NbWSSe3 [No. 156], (0001)-plane biaxial strain: +3% by LDA => density of states within about 0.2 eV of the Fermi level 0.510 states/eV per atom
cubic CaTiO3, external pressure of 8 GPa by PBEsol (remark: without LO-TO splitting) => top optical phonon 642 cm-1
ordered LaCl1.5I1.5 [No. 38] by optB88-vdW => lowest optical phonon at the zone centre (negative if imaginary) 54.04 cm⁻¹
Heusler Rh2CuSn [No. 225], (001)-plane biaxial strain: +3.6% by MACE-MPA-0 (machine-learned potential) => volume 15.5 Å³/atom; vs measured: unstrained Rh2CuSn (Fm-3m): volume 14.51 Å³/atom (diffraction)
InTaO4 [No. 65], (100)-plane biaxial strain: -2% by PBE => lowest optical phonon at the zone centre (negative if imaginary) 80.07 cm⁻¹, mean electronic relative permittivity 4.981, long-wavelength refractive index (mean over directions) 2.232
Cu6MnO8 [R-3m] by MACE-MPA-0 (machine-learned potential) (remark: without LO-TO splitting) => top optical phonon 509 cm-1
VNbSe4 [No. 65] by LDA (remark: doubtful: it includes the strain energy of another functional's geometry) => energy of formation -0.62 eV/atom
Pb2HfNbO6 [No. 123], -1% [100] uniaxial strain by LDA => volume 13.2 Å³/atom
CsCl-type CsBr by PBE => calculated smallest direct gap 4.277 eV; vs measured: band gap 7.3 eV
cubic ReO3, +2% [001] uniaxial strain by LDA => volume 12.9 Å³/atom; vs measured: unstrained ReO3 (Pm-3m): volume 13.02 Å³/atom (diffraction)
ordered In0.5Ga0.5S [No. 187] by PBE+D3(BJ) => mean electron mass 0.16 m_e
ordered Mg0.25Hg0.25Zn0.5O [No. 156], [0001]–[1-100] shear strain: +6.75% by PBE => mean distance to the nearest neighbour 2.015 Å, shortest distance from Zn to its first shell of neighbours 1.968 Å, longest distance from Zn to its first shell of neighbours 2.043 Å
Hg2ZnS2Se [No. 156], -3% [1-100] uniaxial strain by PBE (remark: without LO-TO splitting) => top optical phonon 275 cm-1
Fe5CoNi2B8 [No. 6], -1% [100] uniaxial strain by PBEsol => lattice constant a 5.185 Å, lattice constant b 3.004 Å, lattice constant c 7.872 Å, density 7.341 g/cm³, mean distance to the nearest neighbour 1.950 Å, shortest distance from Co to its first shell of neighbours 2.087 Å
Sn2AuIn [Fm-3m] by PBE => density 9.161 g/cm³, mean distance to the nearest neighbour 3.186 Å, lattice constant a 7.357 Å, mean distance from the Sn site to its 8 nearest neighbours 3.186 Å
Y6CoBr10 [P-1], -3% uniaxial strain along [100] by PET-OMat-S (machine-learned potential) => energy relative to the unstrained cell 3.808 meV/atom, uniaxial stress, positive in tension -1.210 GPa
SrSn2Si2 [No. 164] by PBE => volume 27.3 Å³/atom
ordered W0.5Mo0.5STe [No. 187] by rev-vdW-DF2 => shear modulus (Hill average) 33.66 GPa, Young's modulus (Hill average) 82.67 GPa, elastic constant C11 158.6 GPa, elastic constant C12 58.54 GPa, elastic constant C13 12.54 GPa, elastic constant C33 53.87 GPa
L12 Pd3Fe [No. 221] by PBEsol => net moment 1.09 μB/atom; vs measured: saturation moment per atom 1.09 μB (experimental moment per formula unit)
cubic perovskite PbHfO3 by PBEsol => volume 13.9 Å³/atom; vs measured: PbHfO3 (Pbam): volume 13.97 Å³/atom (diffraction)
HfWTe8 [P422] by PBE => energy of formation -0.24 eV/atom
W2S3Te [P3m1], -1% uniaxial strain along [1-100] by PBE0@PBE => calculated smallest direct gap 2.372 eV
ZrSn2SSe5, 2D sheet, lattice parameters set to TiSn2SSe5 values by PBE (remark: doubtful) => ionization energy 5.61 eV
V6PN2 [No. 162] by PBEsol => energy of formation -0.80 eV/atom